Simulation summary

According to r2SCAN+rVV10, Ba2Sn2As2P (space group C2/m) has a L* value of 70, an a* coordinate in CIELAB color space of 1, a b* coordinate in CIELAB colour space of -2 and a chroma (C*ab) of 2. At the r2SCAN+U+rVV10 shifted to the HSE06 gap level, UTiBr6 (space group C2/m) shows a RI at 589 nm (vibration direction 54° from a) of 0.03, a nb(589 nm) of 1.95 and a refractive index at 589 nm at 35° to the c axis of 2.18. According to r2SCAN+rVV10, SbTeSe3 (space group P21/m) has an ε1 at 633 nm of 17 and an imaginary part of the dielectric function at 633 nm of 7.4. According to r²SCAN, PtAuIn4 (space group P4/mmm) (remark: metallic, and in good metals electrons carry most of the heat) has a ratio of bulk to shear moduli (K/G) of 3.10, a speed of longitudinal sound waves of 3.51 km s⁻¹, a transverse sound velocity of 1.67 km s⁻¹, a vm of 1.88 km s⁻¹, a θ_Debye of 197 K and a lower limit of lattice thermal conductivity of 0.48 W/(m·K). At the r2SCAN+rVV10 level, Cs12O3Cl5 (space group P-62m) shows an average Cs Bader charge of 0.75 e, an average O Bader charge of -1.46 e and an average Cl Bader charge of -0.87 e. At the r²SCAN level, ZrTi2Al4 (space group I4/mmm) shows a density of states at the Fermi level of 0.54 per eV per atom. At the r2SCAN + SOC level, Tl4GeS4 (space group Cc) shows a r2SCAN gap with SOC of 1.77 eV. Experiment gives Tl4GeS4 (phase not stated) a band gap of 2.1 eV. At the r²SCAN level, Zr4InN2 (space group Cmcm) shows a bulk modulus B0 of 163 GPa. At the r²SCAN level, MnSn3 (space group Cmce) shows an average Mn Bader charge of 0.37 e and an average Sn Bader charge of -0.12 e. At the r²SCAN level, Ti9InAl2 (space group P4/mmm) shows a formation energy of -0.23 eV per atom. According to r²SCAN, Y2Pd2Ge (space group C2/c) has an intraband plasma frequency of 1.84 eV, a Fermi-surface rms average of vF of 2.91 ×10⁵ m/s, a ρλ of 44.9 ×10⁻¹⁶ Ω m², a smallest intraband plasma frequency of 1.62 eV, a largest principal plasma frequency of 2.01 eV and a figure of merit ρλ along the optimal transport axis of 39.4 ×10⁻¹⁶ Ω m². At the r2SCAN+rVV10 level, niobium diselenide (space group R-3m) shows an unscreened Drude plasma energy of 4.04 eV, a lowest unscreened intraband plasma energy over electric-field directions of 1.79 eV, a lowest plasmon frequency of 20.41 eV, an opaque-surface solar absorptance α_sol of 56 %, a fraction of daylight transmitted by a 10-nm-thick film of 67 % and a hyperbolic window width of 0.44 eV. As measured, NbSe2 (P63/mmc) has a plasma energy of 1.21 eV (along c, conductivity sum rule to 8).